Crystal & Space group & Case & experimental value & Method & Remark & Result \\
\hline
orthorhombic AgCNS & - & - & AgCNS (C2/c): band gap 3.4 eV (powder, nanostructure, diffuse reflectance) & PBEsol & - & calculated width of the largest electronic gap close to E$_{F}$ 2.137 eV; calculated ε(lowest unoccupied) − ε(highest occupied) 2.137 eV \\
cubic Rb$_{2}$IrF$_{6}$ & Fm$\bar{3}$m & neutral rubidium vacancy (VRb), 36-site supercell, all Δμ = 0 relative to the elemental phases & - & SevenNet-0 (machine-learned potential) & - & ΔE$_{f}$ 4.4 eV \\
cubic Cs$_{2}$KIrH$_{6}$ & Fm$\bar{3}$m & (110)-oriented surface, film 6.2 angstroms in thickness & - & MGGAC & - & calculated VBM–CBM gap 2.6 eV \\
Fe2GeSi & P4/mmm & (110) surface, 5.9 Å film & - & r2SCAN & - & net magnetic moment μ 1.0 Bohr magnetons per atom \\
tausonite (strontium titanium trioxide) & - & lutetium at the titanium position (LuTi), 1 of 8 replaced & - & TPSS & doubtful: it includes the strain energy of another functional's geometry & ΔE$_{sub}$ 2.4 eV \\
tetragonal AuCuIn & I4mm & (110)-oriented surface, film 9.6 angstroms in thickness & - & HSE06 & - & calculated VBM–CBM gap 0.0 eV \\
trigonal BaPtTeO$_{6}$ & P312 & - & - & r2SCAN+rVV10 & - & formation energy per atom -1.6 eV/atom \\
tetragonal ordered PtSe$_{0.5}$S$_{0.5}$ & P4$_{2}$ & - & - & GFN1-xTB (tight binding) & - & cell volume per atom 19 Å3/atom \\
orthorhombic MnAu$_{2}$ & Pnma & molybdenum at the manganese position (MoMn), 1 of 8 replaced & - & r2SCAN & - & electronic density of states near the Fermi level (within about 0.4 eV) 0.405 states/eV per atom; DOS spin polarization near E$_{F}$ 5.86 %; total spin moment m$_{s}$ of the cell 1.827 μ_B; max. atomic spin moment m$_{s}$ 4.169 μ_B \\
monoclinic Ir$_{6}$CoNi & C2/m & neutral cobalt-on-iridium antisite defect (CoIr) (next to 1 Co, 8 Ir and 3 Ni), calculated in a cell of 32 atoms & - & PBEsol & - & mean radial shift ⟨Δr⟩ of the defect's first neighbours (negative if inward) -0.026 Å; max. displacement of host atoms 0.036 Å \\
monoclinic RbSbO$_{2}$ & C2/c & (001)-oriented surface, film 7.0 angstroms in thickness & - & BEEF-vdW & - & CBM depth below vacuum 2.1 eV \\
hexagonal Nb$_{2}$CoAl$_{3}$ & P6$_{3}$/mmc & (10$\bar{1}$0)-oriented surface, film 4.4 angstroms in thickness & - & r2SCAN & - & surface energy γ 2.1 J m-2 \\
Nb & P63/mmc & V substituting for Nb (16-fold site), 1 in 36 & - & r2SCAN+rVV10+SOC & doubtful: it includes the strain energy of another functional's geometry & ΔE$_{sub}$ 1.2 eV \\
orthorhombic Ca$_{4}$MgS$_{5}$ & Immm & neutral calcium vacancy (VCa) (site 2 of 2), calculated in a cell of 30 atoms & - & optB88-vdW & - & calculated width of the largest electronic gap close to E$_{F}$ 2.643 eV; calculated ε(lowest unoccupied) − ε(highest occupied) 0.000 eV \\
orthorhombic Y$_{4}$S$_{3}$O$_{4}$ & Amm2 & neutral yttrium vacancy (VY) (site 1 of 3), 33-site supercell, all Δμ = 0 relative to the elemental phases & - & r2SCAN & doubtful & ΔE$_{f}$ 12.7 eV \\
orthorhombic diiridium trisulfide & Pbcn & - & formation enthalpy -234 kJ/mol & r2SCAN & - & formation energy per atom -0.5 eV/atom \\